DFT results

rMS-RPBEl run on TaPtNi2 [I4/mmm] finished: atomic volume = 13 Å^3/atom
PBEsol+DMFT run on B19 TiAu martensite, (001)-plane biaxial strain: +1.5%, cell clamped out of plane finished: largest screened d-shell local moment in the paramagnetic phase = 0.621 μB, maximum short-time (τ = 0) d-shell moment = 1.756 μB, quasiparticle mass renormalization = 1.652
PET-OMAD-S (machine-learned potential) run on Mg₂AlB₆ [R3̄m] finished: arithmetic mean of the Voigt and Reuss shear moduli = 127.1 GPa, Hill-averaged Young's modulus = 300.4 GPa, highest zone-center phonon frequency of the computed cell = 853.4 cm⁻¹, AlB₂–MgB₂ mixing energy (P6/mmm endmembers as reference) = -26.59 meV per atom, polycrystalline Poisson's ratio ν (Hill average) = 0.181, longitudinal sound speed in the polycrystalline material = 10.68 km s⁻¹
r²SCAN run on full-Heusler TaFe2Al [Fm-3m], +2.4% biaxial strain in the (110) plane finished: ρ = 10.17 g/cm3, mean nearest-neighbor separation = 2.537 Å, shortest Ta nearest-neighbour distance = 2.539 Å, longest Ta–neighbour distance in the first coordination sphere = 2.599 Å, out-of-plane strain normal to (110) = -1.387 %
PET-OMAD-S (machine-learned potential) run on MgMo₂O₄ [Fd3̄m], at a pressure of 12 GPa (remark: without LO-TO splitting) finished: maximum zone-center phonon frequency (no LO-TO splitting) = 804 cm⁻¹
r²SCAN run on ZrV₂Ru₃ [P4/mmm] finished: ρ = 9.305 g/cm3, mean nearest-neighbor separation = 2.597 Å, a-axis lattice constant = 2.979 Å, c lattice constant = 9.982 Å, average distance from the V site to its 8 nearest neighbors = 2.562 Å
LDA run on SnGeSi4 [P3m1] finished: formation energy per atom = 0.1 eV per atom
TM run on Sr₃VPO₈ [R3m] finished: formation energy per atom = -3.0 eV per atom
r²SCAN run on CsAgSeF₆ [P312] finished: computed bandgap energy = 4.3 eV
PBEsol run on ZrSiC2 [R3m] finished: atomic volume = 13 Å^3/atom
PBEsol run on WRu₅ [P6̄2m] (remark: doubtful) finished: c-axis Drude plasma frequency = 5.036 eV
vdW-DF-cx run on AgTeF₆ [Fm3̄m], +2.4% biaxial strain parallel to (111) finished: atomic volume = 20 Å^3/atom
rVV10 run on Hf₃NbS₈ [P3̄m1] finished: C33 = 46.86 GPa, C44 = 11.35 GPa, polycrystalline Poisson's ratio ν (Hill average) = 0.230
r²SCAN run on elpasolite Cs2NaYBr6 [Fm-3m] finished: atomic volume = 36 Å^3/atom [experiment: volume = 36.12 Å³/atom (diffraction)]
LDA run on spinel Mg₂GeO₄ finished: atomic volume = 10 Å^3/atom [experiment: volume = 10.01 Å³/atom (diffraction)]
r²SCAN run on TiPtNiZn [F222] finished: a-axis lattice constant = 5.447 Å, b = 5.448 Å, c lattice constant = 7.287 Å, ρ = 11.27 g/cm3, mean nearest-neighbor separation = 2.651 Å, mean Pt–neighbor distance (12 nearest neighbors) = 2.675 Å
r²SCAN run on SrLa2AlO [P4/mmm] finished: electronic density of states near the Fermi level (within about 0.2 eV) = 0.417 states/eV per atom, Drude plasma energy ħω_p averaged over directions = 3.028 eV, basal-plane Drude plasma energy ħω_p = 3.247 eV, c-axis Drude plasma frequency = 2.534 eV, direction-averaged ρλ = 25.99 10⁻¹⁶ Ω m², basal-plane ρλ = 22.83 10⁻¹⁶ Ω m²
PET-OMAD-S (machine-learned potential) run on ZrP [Fm3̄m] finished: atomic volume = 18 Å^3/atom [experiment: volume = 18.30 Å³/atom (diffraction)]
PBEsol run on Ga2NSb [Pmc21], -1.2% uniaxial strain along [100] finished: atomic volume = 18 Å^3/atom
MS0 run on AgGaSe2 [P-4m2], +1.6% uniaxial strain along [110] finished: atomic volume = 25 Å^3/atom [experiment: unstrained AgGaSe2 (I-42d): volume = 24.26 Å³/atom (diffraction)]
r²SCAN run on ZnCrF6 [R-3], +2.4% uniaxial strain along [0001] finished: maximum site-projected spin moment = 1.735 μB, strain energy = 1.546 meV per atom, uniaxial stress (tension positive) = 1.777 GPa
PBEsol run on InGa₅P₄As₂ [P1] finished: K0 = 76 GPa
MACE-MPA-0 (machine-learned potential) run on ZrCu₄Sn [F4̄3m] (remark: doubtful: the cell is unstable against strain in DFT) finished: arithmetic mean of the Voigt and Reuss shear moduli = 15.24 GPa, Hill-averaged Young's modulus = 43.49 GPa, C11 = 112.0 GPa, C12 = 92.96 GPa, C44 = 20.93 GPa, polycrystalline Poisson's ratio ν (Hill average) = 0.427
HSE06 run on rhombohedral Al4C3 [R-3m], +3% uniaxial strain along [11-20], other dimensions held finished: computed bandgap energy = 1.8 eV [experiment: unstrained Al4C3 (R-3m): band gap = 2.3 eV (single crystal, optical absorption)]